Calculated properties

compound & symmetry & system & theory & remark & result & observed \\
\hline
ZnSn₂CaS₄ & P4mm & - & rev-vdW-DF2 & - & density of states within about 0.2 eV of the Fermi level 0.173 states/eV per atom & - \\
WHfSi & F4̄3m & - & r²SCAN & - & density of states within about 0.2 eV of the Fermi level 0.946 states/eV per atom; mean Fermi velocity 2.086 10⁵ m/s & - \\
CaHfNi4Si4 & C2/m & - & GGA-PBEsol & - & density of states within about 0.2 eV of the Fermi level 0.609 states/eV per atom & - \\
Al₄NiCo & R3̄m & - & DFT-LDA & - & density of states within about 0.2 eV of the Fermi level 0.538 states/eV per atom & - \\
Ga₄Ag₃Ba & P4/mmm & - & RPBE & - & density of states within about 0.2 eV of the Fermi level 0.469 states/eV per atom & - \\
IrMoGe₂ & P2₁ & - & r²SCAN & - & density of states within about 0.2 eV of the Fermi level 0.604 states/eV per atom & - \\
ordered Si₀.₅Sn₀.₅ & P3̄m1 & - & MS2 & doubtful & density of states within about 0.2 eV of the Fermi level 0.229 states/eV per atom & - \\
Pb₂FeTaO₆ (lead iron tantalate) & P4/mmm & on the lattice of Ba2FeTaO6 & WC & - & density of states within about 0.2 eV of the Fermi level 0.252 states/eV per atom; spin polarisation near the Fermi level -57.38 %; largest spin moment on one atom 3.564 μB & unstrained Pb2FeTaO6 (alloy, R3m): ordered moment = 3.08 μB (for Fe, 10 K, neutron powder diffraction) \\
WReS₂Se₂ & P3m1 & at 1.5 GPa & SCAN & - & density of states within about 0.2 eV of the Fermi level 0.429 states/eV per atom & - \\
MoCrO₆ & P4/mmm & - & GGA-PBE & - & density of states within about 0.2 eV of the Fermi level 0.482 states/eV per atom; spin polarisation near the Fermi level -29.53 %; largest spin moment on one atom 0.138 μB & - \\
AgTiCo₂ & Pmm2 & on the lattice of Co2NiAg & optB88-vdW & - & density of states within about 0.2 eV of the Fermi level 1.164 states/eV per atom; mean Fermi velocity 2.391 10⁵ m/s; spin polarisation near the Fermi level -5.62 %; largest spin moment on one atom 0.656 μB & - \\
SnReSe4 & P2/m & - & GGA-PBEsol & doubtful: the run may have ended in a false, metastable or unconverged electronic or spin state & density of states within about 0.2 eV of the Fermi level 0.668 states/eV per atom; spin polarisation near the Fermi level 17.13 %; largest spin moment on one atom 0.654 μB & - \\
Ta2GeTe & Imm2 & +3% biaxial strain in the (010) plane & TPSS & - & density of states within about 0.2 eV of the Fermi level 0.244 states/eV per atom; mean Fermi velocity 3.973 10⁵ m/s & - \\
Zr₄C₃N & R3̄m & -0.75% biaxial strain in the (0001) plane & vdW-DF2 & - & density of states within about 0.2 eV of the Fermi level 0.176 states/eV per atom; energy relative to the unstrained cell 2.175 meV/atom; mean in-plane stress, positive in tension -3.422 GPa & - \\
fluorite-type CuAl₂ & - & - & GGA-PBE & - & density of states within about 0.2 eV of the Fermi level 0.282 states/eV per atom; mean Fermi velocity 11.40 10⁵ m/s; shear modulus (Hill average) 55.63 GPa; Young's modulus (Hill average) 140.4 GPa; elastic constant C11 160.7 GPa; elastic constant C12 67.27 GPa & CuAl2 (I4/mcm): shear modulus = 41.4 GPa (4.2 K, ultrasonic pulse-echo); CuAl2 (body-centred tetragonal, I4/mcm): Young's modulus = 105 GPa \\
CuAuTi₂ & P4mm & - & SCAN & - & density of states within about 0.2 eV of the Fermi level 0.531 states/eV per atom; mean Fermi velocity 4.018 10⁵ m/s & - \\